Computed values

Sc4SiN3 (P63/mmc), (10-10) surface by r²SCAN (remark: on (10−10), next to Sc and Si) → H2 dissociation barrier relative to the adsorbed molecule at the r2SCAN level 0.14 eV, r²SCAN co-adsorption energy of adjacent H2 fragments -0.34 eV, ETS for H2 dissociation in r2SCAN -0.01 eV
Ca3Mg7Ag4 (C2/m, no. 12) by r²SCAN → magnetic moment 0.00 μB per atom
NbSe5 (Cmcm, no. 63) by r2SCAN+rVV10 → E_f -0.48 eV per atom
magnesium hafnate (MgHfO3) (R3c, no. 161) by r²SCAN → density ρ 7.33 g/cc, E_compound − E_competing phases 32 meV/atom, E_coh 6.76 eV per atom
Y2Hf2N3 (C2/m) by r2SCAN+rVV10 → atomic volume 15.0 A^3/atom
SrIr2Al9 (I41/amd, no. 141) by r²SCAN → transport spin polarisation Pt (negative for minority spin) 0.00 %, min. plasma freq. over all directions 1.93 eV, max. eigenvalue of the ωp tensor 3.70 eV, ρ × λ 24.9 10⁻¹⁶ Ω m², ρλ along the best axis 13.4 10⁻¹⁶ Ω m², product of bulk resistivity and mean free path along the least favourable axis 43.7 10⁻¹⁶ Ω m²
LiCaAlF6 (P-31c), (10-10) surface by r²SCAN → surface energy γ 0.63 J/m^2
Cs2Sr3Cl8 (C2/m, no. 12), S in an interstitial position (S(i)) by r2SCAN+rVV10 (remark: with one Cl atom pushed out of its site) → binding energy (BE) of one additional S atom -1.49 eV, relaxation volume Ω_rel of an interstitial sulfur atom 6.0 Å³
tin disulfide (SnS2) (Fd-3m, no. 227), Ga substitutional on Sn (Ga(Sn)) by r2SCAN, against HSE06's band edges → donor CTL below the CB minimum 1.15 eV, energy of the defect's acceptor level (E_VBM = 0) 0.93 eV, distance of the deepest charge transition level from the closer band edge 0.93 eV
Cu2HgSiSeS3 (Cm), neutral Cu vacancy by r²SCAN → change in total supercell magnetisation on introducing a vacancy 0.00 μB
perovskite potassium tantalate by r2SCAN+rVV10 → E_f -2.99 eV per atom; vs experimental value: formation enthalpy = -1408 kJ/mol (perovskite, powder, calorimetry)
TbPdGa2 (Cmcm, no. 63), (112) surface by r²SCAN → vacuum work function 3.96 eV